{"formula": "Pt2 S7 Sn2 Te1", "sg": "Cm", "xc": "r2SCAN", "remark": "without LO-TO splitting", "highest optical phonon frequency at Γ [1/cm]": 337}
{"formula": "CaMgVI6", "sg": "P312", "xc": "HSE06+D3", "remark": "without LO-TO splitting", "highest optical phonon frequency at Γ [1/cm]": 228}
{"formula": "Cu4 In1 Sn1", "sg": "F-43m", "xc": "r2SCAN", "remark": "without LO-TO splitting", "highest optical phonon frequency at Γ [1/cm]": 279}
{"formula": "Cd3 Ge1 I8", "sg": "R-3m", "case": "biaxial ε∥ = +1%, (0001) plane", "xc": "LDA", "remark": "without LO-TO splitting", "highest optical phonon frequency at Γ [1/cm]": 155}
{"formula": "RuCuAl", "sg": "Fmmm", "xc": "PBEsol", "remark": "without LO-TO splitting", "highest optical phonon frequency at Γ [1/cm]": 387}
{"formula": "As1 Ca1 Cd1 Sb1 Sr1", "sg": "Cmc2_1", "case": "+1% uniaxial strain parallel to [100]", "xc": "HSE06", "remark": "without LO-TO splitting", "highest optical phonon frequency at Γ [1/cm]": 216}
{"formula": "C1 Ge3", "sg": "P-4m2", "xc": "GFN1-xTB (tight binding)", "remark": "without LO-TO splitting", "highest optical phonon frequency at Γ [1/cm]": 442}
{"formula": "ordered Cd0.5Mg0.5Te", "sg": "P4/mmm", "xc": "WC", "remark": "without LO-TO splitting", "highest optical phonon frequency at Γ [1/cm]": 171}
{"formula": "Be1 Cd1 Se4 Zn2", "sg": "R3m", "case": "at the lattice parameters of BeCdZn2S4", "xc": "r2SCAN", "remark": "without LO-TO splitting", "highest optical phonon frequency at Γ [1/cm]": 603}
{"formula": "ordered Mg0.5Zn0.5Sc", "sg": "Fm-3m", "xc": "PBEsol", "remark": "without LO-TO splitting", "highest optical phonon frequency at Γ [1/cm]": 278}
{"formula": "SrMg2H6", "sg": "P-31m", "case": "-1.5% biaxial strain in the (11-20) plane", "xc": "r2SCAN", "remark": "without LO-TO splitting", "highest optical phonon frequency at Γ [1/cm]": 1371}
{"formula": "zirconium orthogermanate", "sg": "Cmmm", "case": "biaxial ε∥ = +1.5%, (001) plane", "xc": "PBEsol", "remark": "without LO-TO splitting", "highest optical phonon frequency at Γ [1/cm]": 754, "experimental value": "unstrained ZrGeO4 (I41/a): highest zone-centre phonon = 802 cm⁻¹ (powder, Raman spectroscopy)"}